Simulation summary

At the r2SCAN level, TiVCr2N4 [Pmmm] (P = 6 GPa) shows a net magnetization of 0.87 μB/atom.
According to r2SCAN, UAs2 [Pnma] has a net magnetization of 0.67 μB/atom.
According to mBJ, NaMnPO5 [P-1] has a net magnetization of 0.00 μB/atom.
According to r²SCAN+SOC, Ba2LaCoO6 [Fm-3m] has a net magnetization of 0.20 μB/atom.
At the LDA level, MnMo7 [P4/mmm] ((100) in-plane biaxial strain of +0.8%) shows a net magnetization of 0.06 μB/atom.
Experimentally, unstrained Fe2CoGe (F-43m) has a saturation moment per atom of 1.35 μB (polycrystal, 5 K, SQUID magnetometry at 5 T). According to WC, Fe2CoGe [F-43m] (-2% biaxial strain in the (110) plane) has a net magnetization of 1.24 μB/atom.
According to r²SCAN+SOC, CeRuSbO [P4/nmm] (on the lattice of CeRuAsO) has a net magnetization of 0.18 μB/atom.
At the r2SCAN level, Sr2NiSeO6 [I4/m] (remark: not the ground state) shows a net magnetization of 0.20 μB/atom.
Experiment gives Co0.5Ni0.5 (alloy, fcc, Fm-3m) a saturation moment per atom of 1.173 μB (298 K). At the SCAN level, CoNi [Pm-3m] shows a net magnetization of 1.28 μB/atom.
According to LDA, CsCuIrCl6 [P312] has a net magnetization of 0.11 μB/atom.
According to TASK, CrGaBr2F [P4/mmm] (spins alternating (100) planes) has a net magnetization of 0.00 μB/atom.
At the WC level, L12 TiCo3 [Pm-3m] shows a net magnetization of 0.57 μB/atom.
According to TM, FePd3Cu [Cmcm] has a net magnetization of 0.80 μB/atom.
According to HISS, Pt2Pd3Ni3 [Pmmm] (remark: doubtful: the cell isn't fully relaxed) has a net magnetization of 0.65 μB/atom.
According to r2SCAN, Fe7Pd9 [I4/mmm] (-0.5% biaxial strain in the (110) plane) (remark: not the ground state) has a net magnetization of 0.28 μB/atom.
At the rSCAN level, CrGaB2O6 [R-3] (uniaxial strain ∥ [0001]: +0.75%) shows a net magnetization of 0.30 μB/atom.
According to HSE06, BaSrScFeO6 [F-43m] has a net magnetization of 0.30 μB/atom.
At the HSE06 level, Fe2Si (diiron silicide) [P-3m1] (uniaxial strain ∥ [0001]: -0.8%) shows a net magnetization of 1.45 μB/atom.
According to AM05, RbCr5S8 [C2/m] ((001) in-plane biaxial strain of +0.5%) has a net magnetization of 1.07 μB/atom.
At the WC level, FeNiP [P-62m] shows a net magnetization of 0.40 μB/atom.
According to LDA (VWN), TiAu2In [P4/mmm] has a net magnetization of 0.05 μB/atom.
According to PBEsol, PrPtPdAl [P63mc] has a net magnetization of 0.56 μB/atom.
At the DD-RSH-CAM level, C14H8Fe2N6O4S4 [P-1] (P = 8 GPa) shows a net magnetization of 0.05 μB/atom.
According to PBEsol, Mn3CuAl4 [Pmmm] has a net magnetization of 0.64 μB/atom.